Computed values

compound & space group & system & experimental value & theory & result \\
\hline
trigonal GeK2O6Te & P-31c & - & - & r2SCAN+rVV10 & crystal density 4.44 g/cm³; E_hull (compound itself excluded from the hull) -13 meV atom⁻¹; cohesive energy Ec 4.27 eV/atom \\
trigonal Ag2BaS2 & P-3m1 & - & - & HSE06 & formation energy per atom -1.03 eV/atom \\
NiSe & P4/nmm & - & NiSe (phase not stated): cohesive energy 728 kJ/mol (heats of formation); NiSe (γ, millerite type, R3m): density 7.114 g/cm³ (powder, X-ray) & r²SCAN & crystal density 6.16 g/cm³; E_hull (compound itself excluded from the hull) 76 meV atom⁻¹; cohesive energy Ec 3.86 eV/atom; total DOS at the Fermi energy 0.56 per eV per atom \\
orthorhombic F4Fe2O & Ima2 & - & - & r2SCAN+U & calculated band gap 1.67 eV \\
magnesite (CMgO3) & R-3c & - & - & HSE06 & calculated minimum vertical gap between the valence and conduction bands 7.69 eV \\
orthorhombic CoMnSc & Imma & transition: Curie & - & PBE force theorem, Monte Carlo & Curie temperature TC from force-theorem exchange parameters 576 K \\
Ge2AsTe & R-3m & - & - & r2SCAN+rVV10 & formation energy per atom -0.02 eV/atom \\
low-temperature monoclinic Cr2O8Sr3 & - & - & - & r2SCAN+U & crystal density 4.55 g/cm³; E_hull (compound itself excluded from the hull) -17 meV atom⁻¹ \\
monoclinic F4MnRb & P21/c & - & - & r2SCAN+U & calculated minimum vertical gap between the valence and conduction bands 2.03 eV \\
Mg3B2N4 & P42/nnm & - & - & r²SCAN & crystal density 1.88 g/cm³; E_hull (compound itself excluded from the hull) 131 meV atom⁻¹; cohesive energy Ec 5.07 eV/atom \\
rhombohedral F3SrTl & R-3m & - & - & r²SCAN & net magnetization 0.00 μB per atom \\
Ba3As2 & P-3m1 & - & - & PBE & formation energy per atom -1.08 eV/atom \\
trigonal CaCd2Sb2 & P-3m1 & - & - & PBE & net magnetization 0.00 μB per atom \\
MoNiAs & Pnma & - & - & PBE & V/N 13.7 Å³ per atom \\
monoclinic Al2Cl5F2In & C2/m & - & - & r2SCAN+rVV10 & rigidity modulus 19 GPa; Young's modulus 45 GPa \\
orthorhombic HMn2Ti2 & Imma & double counting: fixed, kelvin: 600 & - & PBEsol+DMFT at 600 K with a fixed double counting, paramagnetic & charge gap of the paramagnetic DMFT solution 0.0 eV; mass renormalisation factor within DMFT 1.6; DMFT electronic specific heat coefficient per formula unit 19.1 mJ/(mol K²); largest long-lived local moment along one axis in paramagnetic DMFT 0.8 Bohr magnetons; largest DMFT instantaneous on-site magnetic moment (z component) 2.28 Bohr magnetons \\
rock-salt IRb & - & - & band gap 6.37 eV & HSEsol & calculated band gap 4.79 eV \\
rhombohedral F6RbRe & R-3m & - & - & r²SCAN & formation energy per atom -2.64 eV/atom \\
cubic AsPPd & P213 & - & - & r²SCAN & incompressibility 136 GPa \\
cubic CDy3Pb & Pm-3m & - & - & r2SCAN+rVV10 & formation energy per atom -0.73 eV/atom \\
CaMnFeGe2 & I-4m2 & - & - & r²SCAN & net magnetization 0.00 μB per atom \\
trigonal H2MgO2 & P31m & - & H2MgO2 (P-3m1): formation enthalpy -924.54 kJ/mol, or -1.9164 eV/atom (298.15 K) & r2SCAN+rVV10 & formation energy per atom -1.84 eV/atom \\
rhombohedral CdCl6Pt & R3 & - & - & r2SCAN+rVV10 & net magnetization 0.00 μB per atom \\
hexagonal ScZn3 & P63/mmc & - & - & the RPA on formation and cohesion (on PBEsol's orbitals) & cohesive energy E_coh from ACFDT-RPA 2.03 eV/atom; ΔEf^RPA -0.31 eV/atom \\
hexagonal HLaSe & P63/mmc & - & - & r²SCAN & crystal density 6.12 g/cm³; E_hull (compound itself excluded from the hull) -101 meV atom⁻¹ \\
BaSrI4 & I41/amd & - & - & r2SCAN+rVV10 & crystal density 4.56 g/cm³; E_hull (compound itself excluded from the hull) 49 meV atom⁻¹; cohesive energy Ec 3.64 eV/atom \\
tetragonal Al5Mn8Ta3 & I4/mmm & - & - & r²SCAN & calculated band gap 0.00 eV \\
hexagonal CuF3Pb & P63 & - & - & HSE06 & calculated band gap 2.72 eV \\
cubic Be22Mo & Fd-3m & - & - & r²SCAN & formation energy per atom -0.05 eV/atom \\
orthorhombic Co2LiO3 & Immm & - & - & r²SCAN & V/N 8.8 Å³ per atom \\
monoclinic FeO & P21/c & - & FeO (R-3m): volume 10.04 Å³/atom (12 K, diffraction) & r2SCAN+U & V/N 12.6 Å³ per atom \\
orthorhombic K2MnO2 & C2221 & - & - & r²SCAN & crystal density 3.12 g/cm³; E_hull (compound itself excluded from the hull) 97 meV atom⁻¹; cohesive energy Ec 3.66 eV/atom \\